First-principles data

[r2SCAN] Al11As7Te6(331) (F-43m) (remark: may be polar): specific surface energy = 0.8 J m-2
[r2SCAN] BaCuTeF (P4/nmm): formation energy = -2.1 eV/atom
[r²SCAN+rVV10] CrTe (P4/nmm): V/N = 26 Å³/atom; vs experiment: CrTe (P63/mmc): volume = 21.31 Å³/atom (diffraction)
[r²SCAN+U] Lu2CuFeO5 (R3m): maximum local magnetic moment = 3.87 Bohr magnetons, μ0M = 0.00 T, E(lowest non-FM order) − E(FM) = -171 meV per magnetic atom
[r²SCAN+rVV10] Zr2Te5 (Cmcm): V/N = 27 Å³/atom
[r2SCAN] CeHSe (I4_1md): energy by which the lowest altermagnetic ordering is favored over its best non-AM competitor = -3.5 meV per magnetic atom
[r2SCAN] Ti4NbAl (P3m1): elastic shear modulus = 59.9 GPa, Young's modulus E = 154 GPa
[r²SCAN+rVV10] CuTiS2 (Pm): volumetric mass density = 4.40 g/cc, energy above the lowest-energy combination of other phases = 117 meV/atom, E_coh per atom = 4.89 eV/atom, density of states at the Fermi energy = 0.20 per eV per atom
[r2SCAN] PrZn3MnN4 (P21/m): formation energy = -0.5 eV/atom
[HSE06] MgB8H6 (C2/m): theoretical E_gap = 3.5 eV
[r2SCAN] AuAlWO6 (C2), no spin: V/N = 11 Å³/atom
[r2SCAN] α′-Ga2S3 (Cc): formation energy = -0.8 eV/atom; vs experiment: formation enthalpy = -516.3 kJ/mol (298 K)
[r²SCAN+U+rVV10] FeScSb2O6 (P-1): theoretical E_gap = 2.3 eV
[r²SCAN+rVV10] LiMg3Sb3 (P2_1/m): magnetic moment = 0.0 Bohr magnetons per atom
[r²SCAN+rVV10] NbSiO4 (C2): V/N = 12 Å³/atom
[r2SCAN] YCo (I4_1/amd): volumetric mass density = 5.85 g/cc, energy above the lowest-energy combination of other phases = 39 meV/atom, E_coh per atom = 4.50 eV/atom, density of states at the Fermi energy = 0.41 per eV per atom
[HSE06] SnGeS3 (P2_1/m): theoretical E_gap = 1.4 eV; vs experiment: SnGeS3 (P21/c): band gap = 2.23 eV
[PBEsol+DMFT at 600 K, paramagnetic] NiPd5In2 (P4/mmm), double counting: following, kelvin: 600: DMFT spectral gap in the paramagnetic state = 0.0 eV, m*/m_band (DMFT) = 4.60, Sommerfeld parameter γ per f.u. in dynamical mean-field theory (DMFT) = 49.2 mJ/(mol K²), largest PM-state long-lived site magnetic moment along one axis calculated with DMFT = 0.90 Bohr magnetons, max. local √⟨m_z²⟩ (DMFT) = 1.18 Bohr magnetons
[r²SCAN+rVV10] FeScGeSe5 (P21/m): maximum local magnetic moment = 3.32 Bohr magnetons, μ0M = 0.00 T, E(lowest non-FM order) − E(FM) = -401 meV per magnetic atom
[r²SCAN+U] Al2RuVO6 (C2): volumetric mass density = 5.40 g/cc, energy above the lowest-energy combination of other phases = 50 meV/atom, density of states at the Fermi energy = 0.11 per eV per atom
[r²SCAN+rVV10] HfSnMoTe6 (Pm): formation energy = -0.4 eV/atom
[HSE06] HgNb2O6 (Pbcn): B (HSE06) = 60 GPa, G_HSE06 = 31 GPa, modulus of elasticity (HSE06) = 80 GPa
[r2SCAN] Sc2TiPd4SbTe3 (P-42m): volumetric mass density = 7.07 g/cc, energy above the lowest-energy combination of other phases = 89 meV/atom, E_coh per atom = 4.39 eV/atom, density of states at the Fermi energy = 0.08 per eV per atom
[r²SCAN+U] CeTm2O4 (C2/m): formation energy = -3.7 eV/atom